Volume: theory against experiment

C12H8N4O14Pr2 (C2/c): experiment: 12.00 Å³/atom (293 K, diffraction) | calculated: r²SCAN+rVV10 11.65 Å³/atom
DyRu3B2 (P6/mmm): experiment: 13.08 Å³/atom (diffraction) | calculated: PBE 13.21 Å³/atom; r²SCAN 13.02 Å³/atom
Tb2Pd2Pb (P4/mbm): experiment: 22.15 Å³/atom (diffraction) | calculated: r²SCAN 22.41 Å³/atom; PBE 23.01 Å³/atom
Na4TiSe4 (C2/c): experiment: 25.60 Å³/atom (diffraction) | calculated: r²SCAN+rVV10 24.83 Å³/atom
Co(NH3)3(CN)3 (R-3): experiment: 9.75 Å³/atom (diffraction) | calculated: r²SCAN+rVV10 9.27 Å³/atom
SrSi2 (P4332): experiment: 23.26 Å³/atom (diffraction) | calculated: PBEsol 22.75 Å³/atom; PBE 23.53 Å³/atom; r²SCAN 23.31 Å³/atom
Na2Mn2O3 (P43212): experiment: 13.95 Å³/atom (293 K, diffraction) | calculated: r²SCAN+U 13.47 Å³/atom; PBE+U 14.21 Å³/atom
Sn5(BF4)F9 (P21/c): experiment: 16.84 Å³/atom (diffraction) | calculated: r²SCAN+rVV10 16.07 Å³/atom